DFT results

formula & symmetry & method & volume per atom [Å^3/atom] & lab value \\
\hline
w-BN & - & PET-OMat-S (machine-learned potential) & 6 & BN (F-43m): volume 5.91 Å³/atom (diffraction) \\
LaZrZn$_{2}$Sb$_{2}$ & P-3m1, no. 164 & SevenNet-0 (machine-learned potential) & 24 & - \\
CdZnSe$_{2}$ & I-42d, no. 122 & HSE06 & 26 & - \\
LuFeNO & P4/mmm, no. 123 & PET-OMat-S (machine-learned potential) & 12 & - \\
Ta2Ni & Fmmm & HSEsol & 15 & Ta2Ni (I4/mcm): volume 15.55 Å³/atom (diffraction) \\
HfZr4WN6 & P3m1 & PET-MAD-S 1.6 (machine-learned potential) & 12 & - \\
LaAuGe & P-6m2, no. 187 & optPBE-vdW & 25 & LaAuGe (P63mc): volume 23.45 Å³/atom (diffraction) \\
Rb$_{2}$HgBr$_{3}$Cl & Cm, no. 8 & HSE06 & 37 & - \\
K$_{2}$PdClBr$_{3}$ & Amm2, no. 38 & r2SCAN+SOC & 33 & - \\
Zr$_{3}$NbC$_{2}$N$_{2}$ & P-6m2, no. 187 & r2SCAN-L & 12 & - \\
Hg$_{3}$SSe$_{2}$ & Cmc2$_{1}$, no. 36 & LDA & 27 & - \\
TiMoGe$_{4}$ & Cmmm, no. 65 & LAK & 16 & - \\